When Al3P2As (P3m1) (-1.2% biaxial strain in the (0001) plane) is calculated with PW91, the E(ε) − E(0) is 3.472 meV per atom and the mean in-plane stress σ_∥ (positive = tensile) is -2.169 GPa. When B₃AlP₃As (#156) is calculated with PBEsol (remark: without LO-TO splitting), the highest-frequency Γ mode without LO–TO splitting is 741 1/cm. We ran r2SCAN on rutile-type SiO₂ (remark: doubtful: it includes the strain energy of another functional's geometry) and found that its energy relative to the P41212 phase is 126.0 meV per atom. When ordered NiPtGe₀.₅Si₁.₅ (#6) (pressurized to 10 GPa) is calculated with r2SCAN, the DOS near E_F (about ±0.4 eV) is 0.248 states/eV per atom. We ran PBEsol on In4P2NSb (R3m) and found that its average volume per atom is 24.7 A^3/atom. We ran MACE-MPA-0+D3(BJ) (machine-learned potential) on HfGe₂SiO₈ (#65) and found that its formation enthalpy is -2.53 eV per atom. When HgZn₅O₆ (#156) is calculated with SevenNet-0 (machine-learned potential), the incompressibility is 121 GPa. We ran LDA on Au2SO4 (Fddd) and found that its calculated electronic band gap is 0.93 eV. When K2TaNbO6 (P4mm) (+1% biaxial strain in the (001) plane) is calculated with HSE06@PBE, the calculated electronic band gap is 3.41 eV. When unstrained KTa0.5Nb0.5O3 (alloy) is measured, the band gap is 3.6 eV. We ran SevenNet-0 (machine-learned potential) on Ba₂TiNbSe₆ (#164) (remark: without LO-TO splitting) and found that its highest-frequency Γ mode without LO–TO splitting is 231 1/cm. We ran HSE06@PBE on Cd₂ZnSeTe₂ (#44) ((100) in-plane biaxial strain of +3%) and found that its calculated E_g^dir is 0.922 eV. We ran PBEsol on L12 NiAu3 (Pm-3m) (-1.5% uniaxial strain along [110]) and found that its ρ_calc is 17.29 g/cm^3, its mean NN distance is 2.765 Å, its minimum distance from Au to its nearest neighbors is 2.765 Å, its largest Au–ligand distance in the first coordination shell is 2.815 Å and its average transverse strain is 0.624 %. When wurtzite CdSe (P63mc) is calculated with LDA, the average volume per atom is 27.6 A^3/atom. Experimentally, it has a volume of 28.05 Å³/atom (diffraction). When an isolated sheet of ordered GaTe₀.₅Se₀.₅ (in-plane ε_xx = ε_yy = +2%) is calculated with LDA (remark: doubtful), the EA is 4.76 eV. We ran SevenNet-0 (machine-learned potential) on NaLaHfZrO6 (F-43m) and found that its average volume per atom is 14.2 A^3/atom. We ran PBEsol on CaWO₃ (#221) and found that its calculated electronic band gap is 0.00 eV. We ran PET-MAD-S 1.6 (machine-learned potential) on ZrTa₂Nb₃N₆ (#12) and found that its average volume per atom is 11.0 A^3/atom. When Ta₂Nb₂CN₃ (#8) is calculated with PET-MAD-S 1.6 (machine-learned potential), the incompressibility is 275 GPa. We ran PBE on Zr₃GeO₈ (#71) (+1% [010] uniaxial strain) and found that its average volume per atom is 12.4 A^3/atom. As measured, unstrained Zr3GeO8 (I-42m) has a volume of 10.91 Å³/atom (diffraction). We ran PBE+U on Na2ScNiF7 (Imma) and found that its maximum spin magnetic moment on a single atom is 1.840 μB. We ran PBE on Na4AgCl5 (Immm) (-1.5% uniaxial strain along [010], other dimensions held) and found that its m_e* is 0.45 mₑ. When ordered Hf₀.₂₅Ti₀.₂₅Zr₀.₅O₂ (#121) is calculated with PBEsol, the a-axis lattice constant is 5.014 Å, the c lattice constant is 10.34 Å, the ρ_calc is 6.859 g/cm^3, the mean NN distance is 1.979 Å, the minimum distance from Ti to its nearest neighbors is 1.854 Å and the largest Ti–ligand distance in the first coordination shell is 1.854 Å. We ran HSE06 on SnPbSi14 (P-42m) and found that its calculated electronic band gap is 0.43 eV. When alpha-cristobalite-type CO₂ (pressurized to 9 GPa) is calculated with r2SCAN, the ρ_calc is 3.438 g/cm^3, the mean NN distance is 1.363 Å and the minimum nearest-neighbour distance for C is 1.363 Å. In experiments on CO2 (solid, Pa-3) at ambient pressure, the density is 1.56 g/cm³ (solid). We ran PBE+D3(BJ) on a sheet of As2Te3 (+2.4% biaxial strain in its plane) and found that its valence band maximum below the vacuum level is 4.90 eV. When Fe₂CoNi (#123) is calculated with PBEsol, the net magnetization is 2.01 Bohr magnetons per atom. When Sr₃Fe₂O₅ (#71) ((001) in-plane biaxial strain of +1%) is calculated with LDA, the DOS near E_F (about ±0.2 eV) is 0.503 states/eV per atom, the spin polarisation in the vicinity of the Fermi level is -71.27 % and the maximum spin magnetic moment on a single atom is 2.324 μB. Experiment gives unstrained Sr3Fe2O5 (Immm) an ordered moment of 2.76 μB (for Fe, 1.4 K, neutron powder diffraction). When ilmenite-type LiNbO₃ is calculated with GW (G₀W₀@PBE), the calculated electronic band gap is 5.74 eV. In experiments on LiNbO3 (R3c), the band gap is 4.0 eV (approximate). When Mg2NbO4 (Imma) is calculated with PBEsol (remark: doubtful), the DOS near E_F (about ±0.4 eV) is 0.172 states/eV per atom. When AgInCuSn (Pm) (-3% uniaxial strain along [001]) is calculated with PET-OMAD-S (machine-learned potential), the E(ε) − E(0) is 1.399 meV per atom and the stress along the uniaxial loading direction (positive for tension) is -0.704 GPa. When tetragonal LaOF is calculated with PBE+D3(BJ)+SOC, the calculated E_g^dir is 4.624 eV. When La₂PtAlGe₂ (#44) (using the La₂PtAlSi₂ cell parameters) is calculated with PBE, the mean NN distance is 2.713 Å and the ⟨d⟩ from the Ge site to its 3 NNs is 2.478 Å.